vdW-DF3-opt2 gives Cl2PtS2 (space group C2/m, #12) (uniaxial strain ε = +0.8% along [010]) an energy difference ΔE with respect to the unstrained lattice of 0.352 meV atom⁻¹ and an axial stress under uniaxial loading (tensile positive) of 0.813 GPa.
PBEsol predicts that In3AlP3Sb (space group R3m) (remark: without LO-TO splitting) has a top zone-centre optical mode of 344 cm-1.
PBEsol gives V2RhGa (space group P4/mmm) (remark: doubtful: the cell is unstable against strain in DFT) a c11 of 216.2 GPa, a c12 of 240.7 GPa, a c13 of 172.4 GPa, a c33 of 286.3 GPa and a c44 of 96.39 GPa.
PBEsol predicts that Al2InN6Sc3 (space group P-3m1, #164) has a B0 of 219 GPa.
r²SCAN gives BeCu2GeSe4 (space group I-42m, #121) a ΔEf of -0.43 eV atom⁻¹.
r²SCAN gives CoTi3 (space group P6_3/mmc, #194) (lattice fixed to that of Ti3Ga) a mean nearest-neighbour (NN) spacing of 2.709 Å and an average distance from the Co site to its 12 nearest neighbors of 2.813 Å.
r²SCAN predicts that AuMoTi (space group P4/nmm, #129) has a V/N of 16.2 Å3/atom.
HISS gives GeTi3 (space group Pm-3m, #221) a theoretical electronic band gap of 0.00 eV.
r²SCAN predicts that BeCd2ZnS4 (space group R3m) (remark: doubtful) has a κL along the c axis at 300 K of 2.042 W m-1 K-1.
r2SCAN-L predicts that alpha-Bi has a V/N of 37.6 Å3/atom. When it is measured, the volume is 35.07 Å³/atom (78 K, diffraction).
r²SCAN gives Ag2As2LaSr (space group P-3m1, #164) (lattice fixed to that of SrLaAg2Sb2) (remark: without LO-TO splitting) a top zone-centre optical mode of 129 cm-1.
SG4 gives AlGaS2Se (space group Cm, #8) a polycrystalline transverse sound velocity of 2.453 km s⁻¹ and a ΘD (elastic) of 287.2 K.
HSE12 gives Al4BaGa3 (space group P4/mmm, #123) a theoretical electronic band gap of 0.00 eV.
CAM-B3LYP gives ordered CsPbICl1.5Br0.5 (space group Amm2, #38) a V/N of 41.7 Å3/atom.
PET-OMat-S (machine-learned potential) predicts that O2Te (space group C2, #5) (P = 4.5 GPa) has an average lattice thermal conductivity at 300 K of 2.720 W m-1 K-1 and an average lattice thermal conductivity of the isotopically pure crystal at 300 K of 2.732 W m-1 K-1. Experimentally, O2Te (paratellurite, P41212) at ambient pressure has a thermal conductivity of 3 W/(m K) (single crystal).
PET-OMat-S (machine-learned potential) gives ordered Ba0.5Sr0.25Ca0.25S (space group Cmmm, #65) a ΔEf of -2.04 eV atom⁻¹.